Calculated properties

B20 ruthenium monosilicide, +1.5% biaxial strain in the (111) plane, other dimensions held; hybrid DFT (HSE06); calculated smallest direct gap 0.860 eV; vs expt.: unstrained RuSi (P213): band gap 0.26 eV (electrical transport)
WSeS (tungsten sulfoselenide) [C2/m]; GFN1-xTB (tight binding) (remark: doubtful: it relaxed to a cell whose proportions differ from the given one's by over 8%); volume 17.9 Å³/atom